First-principles data

PW91 run on MgCdZnO3 (P3m1, No. 156) (remark: doubtful: the gap is so narrow that the bands may be crossed or inverted) finished: theoretical E_g (direct) = 0.097 eV
HSE06@PBE run on Pb2AsI (Amm2, No. 38), at 1 GPa finished: theoretical E_g (direct) = 0.670 eV
PBE+D3 run on alpha-GaPO4 (P3_121, No. 152) finished: theoretical E_g (direct) = 4.986 eV [experiment: band gap = 7.1 eV]
rSCAN run on TaSbO5 (I4mm, No. 107) finished: theoretical E_g (direct) = 2.308 eV